Simulation summary

According to r2SCAN-L, Na3BiS4 in I-43m has a theoretical bandgap energy of 0.9 eV.

According to HSE06 hybrid DFT, Mg2Cd2HgSeTe4 in Cm (-1% equibiaxial strain in (010)) has a theoretical bandgap energy of 1.6 eV.

At the HSE06 hybrid DFT level, LaYO3 in P63/mmc shows a theoretical bandgap energy of 4.9 eV.

At the evGW0@r2SCAN level, Hf2PtNiGe2 in R3m (constrained to the Ti2PtNiGe2 lattice) shows a theoretical bandgap energy of 1.3 eV.

At the DFT (PBEsol) level, ZnIn3SbTe4 in P1 shows a theoretical bandgap energy of 0.7 eV.

At the GW (G0W0@HSE06) level, In2BiSbS6 in Pmn21 (+1.5% equibiaxial strain in (100)) shows a theoretical bandgap energy of 2.7 eV.

According to HSE06 hybrid DFT, CaAg2Ga4 in I4/mmm has a theoretical bandgap energy of 0.0 eV.

According to r2SCAN+rVV10, lead hafnate in C2/m has a theoretical bandgap energy of 2.5 eV. In the lab, PbHfO3 (perovskite, Pbam) shows a band gap of 3.4 eV (optical measurement).